At the PBEsol level, Ga5PAs4 (space group R3m) (+1% biaxial strain in the (0001) plane) shows a strain perpendicular to the (0001) plane of -0.455 %.
At the PBE level, Li2BiPO6 (space group R3) shows an electron effective mass m* of 0.55 m0.
According to HSE06@PBE, GeSiO4 (space group C2) (-1.2% uniaxial strain along [100]) has a theoretical smallest direct gap of 5.894 eV.
According to PBE+D4, Zn4Se2STe (space group No. 6) (+0.75% equibiaxial strain in (010)) has an electron effective mass m* of 0.11 m0.
At the PBE level, Al4CuRh (space group No. 65) (pressure: 15 GPa) shows a volume of 15.0 Å3/atom.
At the PET-OMat-S (machine-learned potential) level, GeSi2C2Sn (space group No. 44) (+0.75% equibiaxial strain in (010)) shows a strain-induced change in total energy of 1.413 meV/atom and a mean in-plane normal stress in the tension-positive convention of 1.923 GPa.
According to MACE-MPA-0 (machine-learned potential), PdNi3 (space group R-3m) has an elastic constant C44 of 79.54 GPa, a Hill-averaged Poisson ratio of 0.312, a polycrystalline longitudinal sound velocity of 5.737 km s⁻¹, a transverse acoustic velocity v_T in polycrystalline form of 2.999 km s⁻¹ and a θ_D from the mean sound velocity of 433.6 K.
According to r2SCAN+rVV10, MoTaSe2Te2 (space group No. 187) (remark: doubtful: it includes the strain energy of another functional's geometry) has a formation energy per atom of -0.48 eV atom⁻¹.
According to SevenNet-l3i5 (machine-learned potential), Pb2OF5 (space group No. 12) has a volume of 17.0 Å3/atom.
According to LDA, Bi6GaIn5 (space group No. 115) has a theoretical band gap of 0.00 eV.
According to PBE, NiPtGeSi (space group No. 6) (-1% equibiaxial strain in (010)) has a volume of 14.5 Å3/atom.
Experimentally, RuS2 (Pa-3) has a volume of 14.72 Å³/atom (diffraction). According to PBEsol, laurite (RuS2) has a volume of 14.5 Å3/atom.
According to PET-OMat-S (machine-learned potential), BaTe3 (space group No. 113) has a volume of 35.8 Å3/atom.
At the PBEsol level, VNiS4 (space group No. 187) shows a magnetization M of 0.05 μ_B/atom.
At the PBE level, W2HgMgO8 (space group No. 3) shows an average of the 6 shortest interatomic distances from the Hg site of 2.344 Å.
At the WC level, GaAlMn6C2 (space group No. 225) (nonmagnetic calculation) (remark: doubtful: it includes the strain energy of another functional's geometry) shows an energy relative to the FM-initialized state of 130.5 meV per Mn atom.
According to PBE, Sn6Cu2Pd3Co (space group No. 164) has a volume of 20.1 Å3/atom.
At the PBE level, Pt4Ge3Si3 (space group No. 187) (uniaxial strain ε = +3% along [11-20]) shows a lattice constant c of 12.31 Å, a ρ_calc of 10.32 g/cm3, an average nearest-neighbor distance of 2.525 Å, a minimum first-shell distance around Pt of 2.473 Å, a longest Pt–neighbour distance in the first coordination sphere of 2.783 Å and a mean transverse strain ε_trans of -1.196 %.
At the HSE06@PBE level, SnMgGe2O4 (space group No. 8) shows a theoretical smallest direct gap of 2.134 eV.
In experiments on unstrained ZrO2 (tetragonal, P42/nmc), the highest zone-centre phonon is 648 cm⁻¹ (powder, Raman spectroscopy). At the PBEsol level, tetragonal ZrO2 (uniaxial strain ε = +3.6% along [110]) (remark: without LO-TO splitting) shows a highest-frequency Γ mode without LO–TO splitting of 630 cm^-1.
According to PBEsol, TiSc2SrO6 (space group No. 123) (same cell size and shape as SrAl2TiO6) (remark: doubtful: the gap is so narrow that the bands may be crossed or inverted) has a theoretical smallest direct gap of 0.023 eV.
According to PBE, SnGeSi6 (space group No. 160) (+2.4% equibiaxial strain in (0001)) has a theoretical band gap of 0.18 eV.
According to PBEsol, a 2D slab of SnAsSe3 (+4.8% in-plane uniaxial strain perpendicular to the shortest lattice vector) has an average nearest-neighbor distance of 2.472 Å, a thickness between the outermost atoms of 3.676 Å, a minimum first-shell distance around Se of 2.361 Å, a longest Se–neighbour distance in the first coordination sphere of 2.408 Å and an in-plane lateral strain of -3.327 %.
At the PBEsol level, CsKCl2 (space group R-3m) (+1% biaxial strain in the (0001) plane) shows a cell length a of 4.673 Å, a lattice constant c of 22.71 Å, a ρ_calc of 2.817 g/cm3, an average nearest-neighbor distance of 3.243 Å, a minimum first-shell distance around K of 3.186 Å and a longest K–neighbour distance in the first coordination sphere of 3.186 Å.
According to PBEsol, SnSi3CGe3 (space group No. 8) (uniaxial strain ε = +1% along [100]) has a cell length a of 7.739 Å, a unit cell dimension b of 7.597 Å, a lattice constant c of 6.487 Å, a ρ_calc of 4.635 g/cm3, an average nearest-neighbor distance of 2.141 Å and a minimum first-shell distance around Sn of 2.257 Å.
In experiments on In0.5Ga1.5O3 (alloy, monoclinic beta-Ga2O3 type (dominant), C2/m), the band gap is 4.55 eV (film). According to HSE06@PBE, Ga3InO6 (space group No. 8) (uniaxial strain ε = -1% along [100]) has a theoretical band gap of 3.31 eV.
According to r2SCAN, BaSnF4 (space group P4/nmm) has an average ε_∞ of 3.011, a long-wavelength index of refraction (isotropic average) of 1.735 and a refractive index difference n_e − n_o of -0.102.
At the PBEsol level, Re4SeTe7 (space group No. 156) shows a magnetization M of 0.01 μ_B/atom.
At the LAK level, FeMn3Ge4 (space group No. 146) shows a N(E) within ~0.2 eV of E_F of 0.486 states/eV per atom, a spin polarisation near the Fermi level of -1.62 % and a largest local spin magnetic moment μ_spin of 2.885 μB.
At the GFN1-xTB (tight binding) level, HfSi3C4 (space group No. 160) (remark: without LO-TO splitting) shows a highest-frequency Γ mode without LO–TO splitting of 847 cm^-1.
At the PBEsol level, InAlN2 (space group C2) (on the lattice of GaAlN2) shows a hole effective mass (harmonic mean over directions) of 0.529 m0.
According to PBEsol, SnMgS2 (space group No. 123) (same cell size and shape as MgSnSe2) has a N(E) within ~0.2 eV of E_F of 0.044 states/eV per atom, a polycrystalline shear modulus in the Voigt-Reuss-Hill approximation of 29.37 GPa, a Young's modulus E in the Hill approximation of 69.64 GPa, an elastic constant C11 of 75.74 GPa, an elastic constant C12 of 22.07 GPa and an elastic constant C13 of 13.51 GPa.